How well do first-principles methods describe BaZnBi2 (I4/mmm)?

### Band gap
| source | value | notes |
|---|---|---|
| DFT (r2SCAN) | 0.00 eV | calculated |
| DFT (LDA) | 0.00 eV | calculated |
| vdW-DF2 | 0.00 eV | calculated |
| r2SCAN+rVV10 | 0.00 eV | calculated |
| DFT (PBEsol) | 0.00 eV | calculated |
| hybrid DFT (HSE06) | 0.00 eV | calculated |
| measured | 0 eV | a metal, no gap |

### Density
| source | value | notes |
|---|---|---|
| r2SCAN+rVV10 | 8.15 g/cm³ | calculated |
| DFT (r2SCAN) | 7.95 g/cm³ | calculated |
| DFT (PBEsol) | 8.39 g/cm³ | calculated |
| measured | 7.98 g/cm³ | SrZnBi2 type, single crystal, X-ray density, X-ray diffraction |

### Lattice constant a
| source | value | notes |
|---|---|---|
| DFT (r2SCAN) | 4.635 Å | calculated |
| measured | 4.846 Å | SrZnBi2 type, single crystal, X-ray diffraction |

### Lattice constant c
| source | value | notes |
|---|---|---|
| DFT (r2SCAN) | 24.13 Å | calculated |
| measured | 21.99 Å | X-ray diffraction |
| measured | 22.011 Å | tetragonal, isostructural with SrMnBi2, powder XRD refinement |